r2SCAN gives Cs3RhH6 in Fm-3m a r2SCAN gap without SOC of 3.12 eV.
r2SCAN gives KCuTiSe3 in P21/m a r2SCAN gap without SOC of 0.19 eV.
r2SCAN gives Ba2Ca2Sb2Se in I4/mmm, no. 139 a r2SCAN gap without SOC of 0.80 eV.
r2SCAN gives C9H6FeO8 in P-1, no. 2 a r2SCAN gap without SOC of 2.52 eV.
r2SCAN gives SrCO3 in P21/m, no. 11 a r2SCAN gap without SOC of 5.24 eV.
r2SCAN gives Cs4AuSF in I4mm, no. 107 a r2SCAN gap without SOC of 1.88 eV.
r2SCAN predicts that Ag5SbS4Br2 in Amm2 has a r2SCAN gap without SOC of 0.97 eV.
r2SCAN predicts that Rb4Br3Cl in Pm-3m, no. 221 has a r2SCAN gap without SOC of 5.10 eV.
r2SCAN gives Cs2ZrIBr5 in I4mm, no. 107 a r2SCAN gap without SOC of 2.56 eV.
r2SCAN gives C18H10Cl2O2 in P-1 a r2SCAN gap without SOC of 2.16 eV.
r2SCAN predicts that HgGa2Cl8 (mercury gallium chloride) in C2/m, no. 12 has a r2SCAN gap without SOC of 3.14 eV.
r2SCAN predicts that Ac3Pa2N5S2 in I4/mmm has a r2SCAN gap without SOC of 1.21 eV.
r2SCAN gives SrSb2O6 in P63/mcm, no. 193 a r2SCAN gap without SOC of 3.62 eV. In experiments on SrSb2O6 (P-31m), the band gap is 5.0 eV (powder, optical).
r2SCAN gives Bi2PdZrO6 in C2 a r2SCAN gap without SOC of 1.42 eV.
r2SCAN gives Ga7AlP8 (gallium aluminum phosphide) in F-43m, no. 216 a r2SCAN gap without SOC of 1.86 eV.
r2SCAN predicts that Ca2PaScBi4 in P2/m has a r2SCAN gap without SOC of 0.42 eV.
r2SCAN predicts that C9H9ClO in Fdd2, no. 43 has a r2SCAN gap without SOC of 3.15 eV.
r2SCAN predicts that RbLaMgBr6 (rubidium lanthanum magnesium bromide) in P-31c, no. 163 has a r2SCAN gap without SOC of 4.50 eV.
r2SCAN gives MoTe2 in P63mc a r2SCAN gap without SOC of 0.97 eV. When MoTe2 (phase not stated) is measured, the band gap is 1.0 eV (approximate).
r2SCAN gives CaReO4I in C2/m a r2SCAN gap without SOC of 2.01 eV.
r2SCAN predicts that CuNO3 in R-3c, no. 167 has a r2SCAN gap without SOC of 0.49 eV.
r2SCAN predicts that AuSbS2 in P-1, no. 2 has a r2SCAN gap without SOC of 1.32 eV.
r2SCAN predicts that Rb3Pb2I2Br5 in I4/mmm, no. 139 has a r2SCAN gap without SOC of 2.27 eV.
r2SCAN gives YCuSc4S8 (yttrium copper scandium sulfide) in R3m, no. 160 a r2SCAN gap without SOC of 1.25 eV.